Crystal, Symmetry, Functional, Spin magnetisation [T], experiment
Y2CrVO8, F222, r2SCAN+SOC, 0.07, -
CoZn7, Fm-3m, r2SCAN+SOC, 0.12, -
L12 AlFe3, -, r2SCAN+SOC, 1.73, AlFe3 (Fm-3m): saturation magnetisation = 1.1 T (293 K)
pyrochlore Mn2Lu2O7, -, r2SCAN+SOC, 0.59, "saturation moment per atom = 0.4727 μB (powder, 5 K, magnetization versus field)"
Fr3CrF6, Fm-3m, r2SCAN+SOC, 0.16, -
tetragonal ZnCoFeTi, "P-4m2, #115", r2SCAN+SOC, 0.05, -
cubic AlNiFeNb, "F-43m, #216", r2SCAN+SOC, 0.44, -
TaVMn2Fe2Ge2, P-4m2, r2SCAN+SOC, 0.89, -
cubic Co3Si, "Pm-3m, #221", r2SCAN+SOC, 1.17, -
Sc4Co3Cu, P4/mmm, r2SCAN+SOC, 0.11, -
cubic GaNiMn6N2, "Fm-3m, #225", r2SCAN+SOC, 2.04, -
orthorhombic Co3La2, "Fdd2, #43", r2SCAN+SOC, 0.35, -
cubic RhRuMnNb, "F-43m, #216", r2SCAN+SOC, 0.96, -
tetragonal Ni14CrSb, "P4/mmm, #123", r2SCAN+SOC, 0.29, -
cubic double perovskite NbGdBa2O6, -, r2SCAN+SOC, 0.53, -
Sc3Co6Si2, Im-3m, r2SCAN+SOC, 0.51, -